- Hg2SeTe in R-3m, #166: DFT (r2SCAN) density of states within about 0.2 eV of the Fermi level 0.573 states/eV per atom, mean Fermi velocity 5.800 10⁵ m/s
- Fe3CoB2 in Fmm2, +2.4% uniaxial strain along [010], other dimensions held: DFT-PBE density of states within about 0.2 eV of the Fermi level 0.775 states/eV per atom, spin polarisation near the Fermi level -23.20 %, largest spin moment on one atom 2.056 μB, energy relative to the unstrained cell 6.623 meV/atom, uniaxial stress, positive in tension 9.094 GPa
- InLiO in P4/mmm, #123, under 10 GPa pressure: MS2 density of states within about 0.2 eV of the Fermi level 0.130 states/eV per atom
- PtFe in Pm-3m: MS2 (remark: not the ground state) density of states within about 0.2 eV of the Fermi level 0.930 states/eV per atom, mean Fermi velocity 3.964 10⁵ m/s, spin polarisation near the Fermi level -71.89 %, largest spin moment on one atom 3.048 μB [measured: PtFe (P4/mmm): ordered moment = 2.8 μB (for Fe)]
- Sn3Ge4Si3 in Cm, #8, -1% isotropic strain within the (001) plane: DFT-PBEsol density of states within about 0.2 eV of the Fermi level 0.094 states/eV per atom, energy relative to the unstrained cell 2.058 meV/atom, mean in-plane stress, positive in tension -1.227 GPa
- BiRuO3 in R3c, #161, -1.2% [0001] uniaxial strain: DFT (r2SCAN) density of states within about 0.2 eV of the Fermi level 0.596 states/eV per atom, energy relative to the unstrained cell 0.596 meV/atom, uniaxial stress, positive in tension -1.076 GPa
- NbMoN2 in R-3m: DFT-PBE density of states within about 0.2 eV of the Fermi level 0.677 states/eV per atom, mean Fermi velocity 5.369 10⁵ m/s
- Mn2P (dimanganese phosphide) in P-62m, #189: optB86b-vdW density of states within about 0.2 eV of the Fermi level 0.914 states/eV per atom, spin polarisation near the Fermi level 47.56 %, largest spin moment on one atom 2.628 μB [measured: ordered moment = 0.84 μB (powder, for Mn, neutron diffraction)]